Q: What does DFT (r2SCAN) give for AlB2-type hafnium diboride (P6/mmm)?
A: The resistivity at 300 K is 5 μΩ cm.
In experiments on HfB2 (P6/mmm), the resistivity is 11 μΩ cm.

Task: estimate the PET-OMAD-S (machine-learned potential) result for YAu2Sn (Fm-3m).
Answer: volume 21 Å³/atom

Task: estimate the PET-OMAD-S (machine-learned potential) result for trigonal NbRu₃Al₂ (P-3m1).
Answer: elastic constant C44 107.9 GPa, Poisson's ratio (Hill average) 0.282, longitudinal speed of sound in a polycrystal 6.403 km/s, transverse speed of sound in a polycrystal 3.530 km/s and elastic Debye temperature 486.6 K

Q: What does DFT-PBE give for half-Heusler titanium nickel tin?
A: The volume is 18 Å³/atom.
In the lab, TiNiSn (F-43m) shows a volume of 17.44 Å³/atom (diffraction).

Q: What does HSE06@PBE give for hexagonal InGaO₃ (pressurized to 3 GPa)?
A: The calculated smallest direct gap is 3.516 eV.
In experiments on InGaO3 (β-Ga2O3 type, C2/m) at ambient pressure, the band gap is 3.3 eV (approximate).

Q: What does PET-OMAD-S (machine-learned potential) give for MoSi2-type TaNi₂?
A: The lowest optical phonon at the zone centre (negative if imaginary) is 169.3 cm⁻¹.

Task: estimate the DFT-PBEsol result for B32 LiGa (remark: doubtful).
Answer: resistivity at 300 K 36 μΩ cm

Task: estimate the DFT-PBEsol result for rhombohedral indium oxyfluoride (InOF) (R-3m).
Answer: volume 12 Å³/atom
Experimentally, InOF (Fddd) has a volume of 12.48 Å³/atom (diffraction).

Q: What does PET-MAD-S 1.6 (machine-learned potential) give for tetragonal AgPN₂ (I-42d)?
A: The bulk modulus is 184 GPa.

Task: estimate the DFT (LDA) result for tetragonal Na₂MgZnAs₂ (P-4m2).
Answer: calculated band gap 0.6 eV

Q: What does DFT-PBEsol give for hexagonal cadmium selenide (CdSe) (P6₃/mmc) (remark: without LO-TO splitting)?
A: The highest zone-center phonon is 157 cm-1.

Task: estimate the DFT (r2SCAN) result for CsCl-type YZn (-2% (001) biaxial strain).
Answer: density of states within about 0.2 eV of the Fermi level 0.902 states/eV per atom, mean Fermi velocity 3.636 10⁵ m/s, Drude plasma energy (mean over directions) 4.424 eV, Drude plasma energy (in the basal plane) 4.272 eV, Drude plasma energy (along c) 4.714 eV and resistivity times mean free path, ρλ (mean over directions) 11.58 10⁻¹⁶ Ω m²

Q: What does DFT (LDA) give for TiTaVC2 (R3m)?
A: The density of states within about 0.2 eV of the Fermi level is 0.425 states/eV per atom.

Task: estimate the PET-OMAD-S (machine-learned potential) result for w-boron nitride (P6₃mc).
Answer: bulk modulus 366 GPa
Experimentally, BN (P63mc) has a bulk modulus of 375 GPa (wurtzite).

Task: estimate the DFT-PBEsol result for zinc-blende InP (F-43m).
Answer: hole mass (harmonic mean over directions) 0.110 m_e
In the lab, it shows a hole mass of 0.6 m_e (300 K).

Q: What does PET-OMAD-S (machine-learned potential) give for B1 calcium telluride?
A: The volume is 31 Å³/atom.
Experiment gives it a volume of 31.93 Å³/atom (diffraction).

Q: What does DFT-PBE give for trigonal TiSiC₂ (P3m1) (uniaxial [1-100] strain of +1%) (remark: doubtful: the k-points may have missed a band edge, or a crossing of bands)?
A: The calculated smallest direct gap is 1.128 eV.

Task: estimate the SevenNet-0 (machine-learned potential) result for tetragonal TaIrNiAl (P4mm) (remark: doubtful: it relaxed to a cell whose proportions differ from the given one's by over 8%).
Answer: shear modulus (Hill average) 45.20 GPa, Young's modulus (Hill average) 124.5 GPa, elastic constant C11 197.1 GPa, elastic constant C12 141.8 GPa, elastic constant C13 152.6 GPa and elastic constant C33 258.0 GPa

Task: estimate the DFT (r2SCAN) result for B2 CuPd.
Answer: mean Fermi velocity 4.333 10⁵ m/s, Drude plasma energy (mean over directions) 5.973 eV and resistivity times mean free path, ρλ (mean over directions) 9.636 10⁻¹⁶ Ω m²

Task: estimate the DFT-PBEsol result for monoclinic Ga₂AlP₂N (Cm).
Answer: longitudinal speed of sound in a polycrystal 6.796 km/s, transverse speed of sound in a polycrystal 3.864 km/s and elastic Debye temperature 499.9 K

Task: estimate the DFT-PBEsol result for trigonal HfMoCN (P3m1).
Answer: bulk modulus 298 GPa

Q: What does DFT-PBEsol give for tetragonal RuCuNb₂ (P4/mmm)?
A: The bulk modulus is 210 GPa.

Task: estimate the PET-MAD-S 1.6 (machine-learned potential) result for famatinite Cu₃SbS₄ (I-42m) (+1.5% shear deformation between [110] and [001]).
Answer: energy relative to the unstrained cell 0.626 meV/atom and shear stress 0.659 GPa

Q: What does PBE0@PBE give for CsNa3F4 (Pm-3m)?
A: The calculated band gap is 6.3 eV.

Q: What does DFT-PBEsol give for rutile SnO2 (P42/mnm) (started as Pnnm)?
A: The shear modulus (Hill average) is 87.76 GPa, the Young's modulus (Hill average) is 228.2 GPa, the elastic constant C11 is 228.7 GPa, the elastic constant C12 is 161.2 GPa and the elastic constant C13 is 142.8 GPa.
When it is measured, the shear modulus is 101.67 GPa (rutile, 298 K, Hill average from single-crystal constants, ultrasonic pulse), the Young's modulus is 262 GPa (single crystal, Voigt-Reuss-Hill average of ultrasonic elastic constants), the C11 is 261.7 GPa (single crystal), the C12 is 177.2 GPa (single crystal) and the C13 is 155.5 GPa (cassiterite (rutile structure), 298 K).

Q: What does optB86b-vdW give for zinc-blende AlAs (F-43m)?
A: The calculated band gap is 1.5 eV.
When it is measured, the band gap is 2.16 eV.

Task: estimate the DFT (LDA) result for antifluorite sodium telluride.
Answer: volume 30 Å³/atom
In experiments on it, the volume is 32.60 Å³/atom (diffraction).

Task: estimate the DFT-PBEsol result for B2 rubidium iodide.
Answer: shear modulus (Hill average) 7.83 GPa, Young's modulus (Hill average) 19.74 GPa, elastic constant C11 30.08 GPa, elastic constant C12 5.62 GPa, elastic constant C44 5.76 GPa and highest zone-centre vibration of the computed cell 65.87 cm⁻¹
Measurements on RbI (Fm-3m) find a shear modulus of 4.9 GPa (polycrystal, 298 K) and a Young's modulus of 13 GPa (polycrystal, 298 K).

Q: What does mBJ give for cubic perovskite potassium magnesium hydride (uniaxially strained by -2.25% along [111], zero transverse strain)?
A: The calculated smallest direct gap is 6.544 eV.

Q: What does DFT (r2SCAN) give for alpha-tantalum hemicarbide (P-3m1)?
A: The density of states within about 0.2 eV of the Fermi level is 0.220 states/eV per atom, the mean Fermi velocity is 5.002 10⁵ m/s, the Drude plasma energy (mean over directions) is 3.809 eV, the Drude plasma energy (in the basal plane) is 3.665 eV, the Drude plasma energy (along c) is 4.082 eV and the resistivity times mean free path, ρλ (mean over directions) is 22.43 10⁻¹⁶ Ω m².

Task: estimate the PW91 result for trigonal ScGaAlN₃ (P3m1).
Answer: hole mass (harmonic mean over directions) 0.694 m_e

Q: What does DFT-PBEsol give for Pt2GeSi (P4mm)?
A: The lowest optical phonon at the zone centre (negative if imaginary) is 82.87 cm⁻¹, the resistivity from phonons at 300 K (in the basal plane) is 12.36 μΩ cm, the resistivity from phonons at 300 K (along c) is 12.41 μΩ cm, the electron-phonon coupling constant λ is 0.205 and the electrons' mean free path at 300 K is 18.53 nm.